Calculated properties

| crystal | space group | case | method | remark | result | lab value |
|---|---|---|---|---|---|---|
| GeSiO$_4$ | #113 | $\mathrm{Ga_{Ge}}$ defect, 1 in 4 | DFT (r2SCAN) | - | lattice constant a 4.307 Å; lattice constant c 5.591 Å; mean distance from the doped site to its 6 nearest neighbours 1.936 Å; change in volume per atom 1.110 % | - |
| In$_2$Ga$_2$TeS$_3$ | #160 | - | PBE+D3(BJ) | doubtful: the cell and its end members may not have kept one structure | energy of mixing from InGaS2 and InGaTe2 in the R3m structure 61.80 meV/atom | - |
| GeBi$_4$Te$_7$ | #164 | $\mathrm{v_{Te}}^{0}$ defect (site 2 of 4), 36-atom cell | HSE06@PBE | - | calculated widest gap near the Fermi level 0.394 eV; calculated gap between filled and empty levels 0.394 eV | undoped GeBi4Te7 (P-3m1): band gap = 0.21 eV (electrical resistivity) |
| B2 SrCd(110) slab | - | 14.0 Å film | DFT (r2SCAN) | - | surface energy 0.56 J/m2 | - |
| GeSb2Se2Te2 | R-3m | - | TPSS | - | density of states within about 0.4 eV of the Fermi level 0.312 states/eV per atom | - |
| W$_2$MoS$_5$Se | - | sheet | DFT (PBE) | - | calculated widest gap near the Fermi level 1.692 eV; calculated gap between filled and empty levels 1.692 eV | - |
| Zn2STe | R3m | Cl substituting for S, 1 in 7 | DFT (r2SCAN) | doubtful: it includes the strain energy of another functional's geometry | substitution energy 1.20 eV | - |
| Ta$_2$NbC$_3$ | #164 | - | DFT (PBE) | - | density of states within about 0.4 eV of the Fermi level 0.305 states/eV per atom | - |
| monoclinic gallia(100) slab | - | 18.2 Å film | PBE0@PBE | - | calculated band gap 4.41 eV | bulk Ga2O3 (β, C2/m): optical gap = 4.7 eV (single crystal, (100) face, UV transmission) |
| HfSn$_3$S$_4$Se$_4$ | #6 | sheet, 2 layers | PBE+D3(BJ) | - | mean distance to the nearest neighbour 2.617 Å; height between the outermost atoms 9.246 Å; mean spacing of the layers 5.978 Å | - |
| MnFe5 | C2/m | - | DFT (PBEsol) | - | density of states within about 0.2 eV of the Fermi level 1.114 states/eV per atom; spin polarisation near the Fermi level 49.94 %; largest spin moment on one atom 2.096 μB | - |
| Li$_2$CuAlAs$_2$(11$\bar{2}$0) slab | #160 | 8.3 Å film | DFT (PBEsol) | - | mean distance to the nearest neighbour 2.438 Å; distance between the film's outermost nuclei 6.899 Å; shortest distance between two atoms 2.364 Å | - |
| hexagonal lanthanum trichloride | - | - | DFT (PBEsol) | - | calculated smallest direct gap 4.097 eV | band gap = 7.0 eV |
| ThIrGa | #157 | $\mathrm{Ag_{Ir}}$ defect (next to 3 Ga and 6 Th), 1 in 9 | r²SCAN+SOC | doubtful: it includes the strain energy of another functional's geometry | substitution energy 1.80 eV | - |
| NbTa$_3$Si$_4$ | #25 | - | rSCAN | - | density of states within about 0.4 eV of the Fermi level 0.393 states/eV per atom | - |
| monoclinic gallium monotelluride | #12 | - | PBE+D3(BJ) | - | calculated widest gap near the Fermi level 0.778 eV; calculated gap between filled and empty levels 0.778 eV | band gap = 1.66 eV (layered, 300 K) |
| MnCoF$_4$(100) slab | #65 | 6.7 Å film | DFT (PBEsol) | not the ground state | mean distance to the nearest neighbour 1.998 Å; distance between the film's outermost nuclei 6.034 Å; shortest distance between two atoms 1.970 Å | - |
| CaCuP(11$\bar{2}$0) slab | #194 | 6.0 Å film | DFT (r2SCAN) | - | ionization energy 4.20 eV | - |
| TiP (titanium(III) phosphide) | #194 | (11$\bar{2}$0)-oriented surface, 5.2 Å film | DFT (PBEsol) | - | work function 4.39 eV | - |
| Al5P3As2 | R3m | (11-20) surface, 5.9 Å film | DFT (r2SCAN) | - | electron affinity 5.13 eV | - |
| TaS$_2$ (tantalum disulphide) | - | sheet | revPBE | - | work function 5.81 eV | - |
| B1 lead sulphide | - | $\mathrm{Br_{S}}$ defect, 1 in 16 | DFT (PBE) | - | calculated widest gap near the Fermi level 0.364 eV; calculated gap between filled and empty levels 0.000 eV | undoped PbS (Fm-3m): band gap = 0.41 eV (powder, diffuse reflectance) |
| Cd$_3$Se$_2$Te(11$\bar{2}$0) slab | #156 | 6.7 Å film | DFT-LDA | doubtful: it includes the strain energy of another functional's geometry | surface energy 0.38 J/m2 | - |
| double perovskite MgLa$_2$TiO$_6$(010) slab | - | 11.1 Å film | DFT (PBEsol) | - | ionization energy 5.79 eV | - |